We ran r2SCAN on monoclinic Ba35GdSnGe15O4 in Pm, No. 6 and found that its volume is 36.2 Å³ per atom. When a monoclinic Cu2Ti3O8(111) slab in C2/m, No. 12 is calculated with r²SCAN+U+rVV10, the surface energy is 0.95 J/m². We ran an estimate of Ce³⁺'s light (r²SCAN+U ΔSCF and a learned potential's force constants) on monoclinic Li4Sr3Si2N6 in C2/m, No. 12 and found that its estimated Stokes shift of Ce³⁺ is 0.21 eV and its estimated width of each of Ce³⁺'s two emission bands at 300 K is 193 meV. When orthorhombic W8CoAl in Cmmm, No. 65 (element: Al) is calculated with r2SCAN, the surface energy of the lowest termination of the easiest face is 2.01 J/m², the work function of the lowest termination of the easiest face is 4.47 eV and the share of Al in the easiest face as seen from above is 64 %. When tetragonal Li3FeAl2O6 in P43212, No. 96 is calculated with r²SCAN+U, the bulk modulus is 95 GPa. When tetragonal TiVSbO6 in P-421m, No. 113 is calculated with r²SCAN+U, the volume is 10.9 Å³ per atom. We ran HSE06 on LuPaO4 in R-3m and found that its calculated band gap is 4.97 eV. When a cubic Ba2RhTaO6(100) slab in Fm-3m, No. 225 is calculated with r2SCAN, the adsorption energy of whole CH4 in r2SCAN is -0.25 eV. We ran r2SCAN on a rhombohedral Cu3O2(11-20) slab in R-3m, No. 166 (remark: on (11−20), next to Cu and O) and found that its barrier to splitting gaseous H2 in r2SCAN is 0.64 eV, its energy of H2's fragments side by side in r2SCAN is -0.21 eV and its transition-state energy for splitting H2 in r2SCAN is 0.64 eV. We ran r²SCAN+rVV10 on Cu2PtAl in I-4m2 and found that its shear modulus is 57 GPa and its Young's modulus is 156 GPa. We ran r²SCAN+rVV10, against HSE06's band edges on Be on Al's site in AlTeI in Pnma and found that its defect's acceptor level, above the valence-band top is 0.84 eV, its defect's deepest level, from the nearer band edge is 0.84 eV, its peak of the defect's emission is 1.73 eV and its defect's classical barrier to capture is 1.67 eV. When cubic spinel Ge2SiN4 is calculated with HSE06, the calculated band gap is 3.00 eV.